Al₅Ir [I4/mcm, #140], neutral krypton in an interstitial position, 24-atom supercell
functional: DFT (PBEsol)
density of states within about 0.4 eV of the Fermi level: 0.245 states/eV per atom

double perovskite Ba₂CoMoO₆
functional: MS1
density of states within about 0.4 eV of the Fermi level: 0.191 states/eV per atom
spin polarisation near the Fermi level: 93.85 %
largest spin moment on one atom: 1.080 μB
experiment: ordered moment = 2 μB (for Co, 4 K, neutron diffraction)

CaIr₂Sn₂ [Cmme, #67], strontium substituting for calcium, 1-in-6 replacement
functional: r²SCAN+SOC
density of states within about 0.4 eV of the Fermi level: 0.455 states/eV per atom

InMgY [P31m, #157], manganese substituting for magnesium, 1-in-9 replacement
functional: HSE06 hybrid DFT
density of states within about 0.4 eV of the Fermi level: 0.223 states/eV per atom
spin polarisation near the Fermi level: -9.66 %
net spin moment of the cell: 4.891 μB
largest spin moment on one atom: 4.622 μB